First-principles data

β-brass (CuZn) [Pm-3m] | HSE06+D3 | compression modulus 137 GPa; vs experiment: bulk modulus = 116.2 GPa (from measured elastic constants)
rock-salt AgBr [Fm-3m] | vdW-DF3-opt2 | orientation-averaged shear modulus G 10.3 GPa | polycrystalline Young's modulus E 28.9 GPa | isotropic Poisson's ratio 0.399 | elastic constant C11 73.7 GPa | elastic constant C12 35.0 GPa | elastic constant C13 35.0 GPa; vs experiment: shear modulus = 8.8 GPa, Young's modulus = 25.3 GPa, Poisson's ratio = 0.399 (rock salt, single crystal, 300 K, Hill average of measured single-crystal constants, ultrasonic pulse), C11 = 56 GPa (single crystal, 298 K), C12 = 34.14 GPa (195 K)
bcc chromium | B3LYP | unit-cell parameter a 3.057 Å; vs experiment: a = 2.884 Å (α cI2)
Cu3CdTi4O12 [Im-3] | r2SCAN+D4 | spin magnetic moment μ_S on the copper atom 0.64 μB
spinel-type potassium tetracyanomercurate | rev-vdW-DF2 | orientation-averaged shear modulus G 2.26 GPa | polycrystalline Young's modulus E 6.50 GPa | isotropic Poisson's ratio 0.437 | elastic constant C11 21.9 GPa | elastic constant C12 15.0 GPa | elastic constant C13 15.0 GPa
Ti2InC MAX phase | revPBE | unit-cell parameter a 3.161 Å | unit-cell edge length c 14.308 Å; vs experiment: a = 3.13, c = 14.06 Å (MAX phase)
cubic Laves phase NdPt2 | GGA-PBEsol | volume per atom 19.0 Å^3/atom; vs experiment: volume = 18.98 Å³/atom (diffraction)
Ir2S3 [Pbcn] | PET-MAD (a learned potential that was trained on r2SCAN), at its own relaxed structure and not DFT's | volume per atom 15.9 Å^3/atom
K2EuSiSe5 [P21/c] | GGA-PBEsol (remark: in its own antiferromagnetic order) | magnetization M 0.00 Bohr magnetons per atom
monoclinic gallium oxide | LDA (remark: of the electrons alone, at long wavelengths) | refractive index 2.02 | birefringence magnitude 0.0270; vs experiment: refractive index = 1.88 (single crystal, at 980 nm, higher of two values)
cyclohexasulfur (sulfur) | rev-vdW-DF2 | volume per atom 22.8 Å^3/atom; vs experiment: volume = 24.10 Å³/atom (diffraction)
B2 ScCu [Pm-3m] | r²SCAN | formation energy from the elements -0.27 eV/atom
HoRh [Pm-3m] | B3LYP | formation energy from the elements -1.20 eV/atom; vs experiment: formation enthalpy = -174 kJ/mol, or -0.904 eV/atom (298 K, high temperature calorimetry)
B33 ZrNi | r²SCAN | cell parameter along the b axis 10.024 Å | unit-cell edge length c 4.042 Å; vs experiment: b = 9.937 Å (on the paper's own axes)
1T-hafnium ditelluride [P-3m1] | r²SCAN | formation energy from the elements -0.99 eV/atom
Ca3Al2Si3O12 [Ia-3d] | r²SCAN | v_L 9.39 km/s | transverse elastic wave velocity 5.51 km/s | Debye temp. 833 K; vs experiment: longitudinal speed of sound = 9.31 km/s (grossular, 298 K, Voigt-Reuss-Hill average), transverse speed of sound = 5.5 km/s (from the shear modulus), Debye temperature = 819 K (298 K, from elastic constants)
Bi3(TeO6)(BO3) [P63], at the r²SCAN equilibrium geometry | CAM-B3LYP | theoretical bandgap 6.91 eV
dicalcium cuprate [Immm] | r²SCAN | formation energy from the elements -2.42 eV/atom
monoclinic tungsten dioxide | PBE+D3 | volume per atom 11.2 Å^3/atom; vs experiment: volume = 11.09 Å³/atom (diffraction)
CaV2O6 [C2/m], on the r2SCAN+rVV10 structure | r²SCAN | high-frequency dielectric constant 3.93
aluminum nitride [F-43m] | GGA-PBEsol | TO(Γ) frequency 649 cm^-1; vs experiment: zone-centre TO phonon = 651 cm⁻¹ (zincblende)
stibnite antimony trisulfide [Pnma] | optB88-vdW | orientation-averaged shear modulus G 15.1 GPa | polycrystalline Young's modulus E 38.5 GPa | isotropic Poisson's ratio 0.278 | elastic constant C11 32.1 GPa | elastic constant C12 17.4 GPa | elastic constant C13 15.1 GPa
RhSb3 [Im-3] | r2SCAN0 | compression modulus 110 GPa; vs experiment: bulk modulus = 95 GPa (skutterudite)
bixbyite indium oxide [Ia-3] | revPBE+D3 | unit-cell parameter a 10.235 Å; vs experiment: a = 10.118 Å (bulk)
β-lead dioxide | GGA-PBE | formation energy from the elements -0.79 eV/atom; vs experiment: formation enthalpy = -66.3 kcal/mol (298 K)
olivine Tm2ZnS4 | r2SCAN0 | unit-cell parameter a 13.285 Å | cell parameter along the b axis 7.733 Å | unit-cell edge length c 6.256 Å; vs experiment: a = 13.308, b = 7.769, c = 6.285 Å (diffraction, on the paper's own axes)
hexagonal tantalum diboride | r2SCAN+D3 | unit-cell parameter a 3.080 Å | unit-cell edge length c 3.289 Å; vs experiment: a = 3.098 Å (hexagonal)
CASN [Cc] | LAK | formation energy from the elements -1.45 eV/atom
triclinic thallium antimony sulfide, structure relaxed with r2SCAN+rVV10 | HSE06 with spin-orbit coupling | theoretical minimum direct band gap 1.82 eV; vs experiment: smallest direct gap = 1.69 eV (300 K, reflectivity)
TiMn2 [P63/mmc] | GGA-PBEsol | magnetization M 0.00 Bohr magnetons per atom
LiGaSe2 [Pna21], on the r2SCAN structure | G₀W₀@PBE | theoretical minimum direct band gap 3.49 eV; vs experiment: band gap = 3.34 eV (single crystal, 298 K)
V2CAs MAX phase | r2SCAN+rVV10 | volume per atom 11.7 Å^3/atom